Simulation summary

CaAg2GeS4 (I222) by DD-RSH-CAM -> calculated smallest direct gap 2.326 eV
MgSe2 (R-3m, #166), +1.2% (0001) biaxial strain by HSE06 -> calculated smallest direct gap 1.069 eV, energy relative to the unstrained cell 2.047 meV/atom, mean in-plane stress, positive in tension 1.081 GPa
CuAu-ordered Ga0.5Al0.5N by TASK -> calculated smallest direct gap 4.120 eV
Ag3WO3F3 (R3) by Hartree-Fock (remark: doubtful: it relaxed to a cell whose proportions differ from the given one's by over 8%) -> calculated smallest direct gap 12.34 eV
ordered Si0.5Ge0.5O2 (Cc, #9), -0.8% (001) biaxial strain by rev-vdW-DF2 -> calculated smallest direct gap 4.647 eV
Rb2CdF2Cl2 (I4/mmm) by HSE06 -> calculated smallest direct gap 5.553 eV, hole mass (harmonic mean over directions) 3.730 m_e, shear modulus (Hill average) 12.30 GPa, Young's modulus (Hill average) 31.63 GPa, elastic constant C11 53.16 GPa, elastic constant C12 25.05 GPa
α-SnSe (Pnma), -0.8% uniaxial strain along [100] by PBEsol0 -> calculated smallest direct gap 1.885 eV; vs observed: unstrained SnSe (Pnma): smallest direct gap 1.3 eV (bulk)
beta-TaNO (P21/c, #14) by PBEsol -> calculated smallest direct gap 2.083 eV; vs observed: smallest direct gap 2.67 eV (powder, optical)
caesium lithium sulphate (F-43m, #216) by r²SCANh -> calculated smallest direct gap 6.867 eV
Cs3RbPd2Te4 (C2), at 4 GPa by HSE06 -> calculated smallest direct gap 1.481 eV
BeZnS2 (P-4m2, #115), +3% (001) biaxial strain by rSCAN -> calculated smallest direct gap 3.572 eV
delafossite AgAlO2 (R-3m), at 6 GPa by LDA -> calculated smallest direct gap 2.711 eV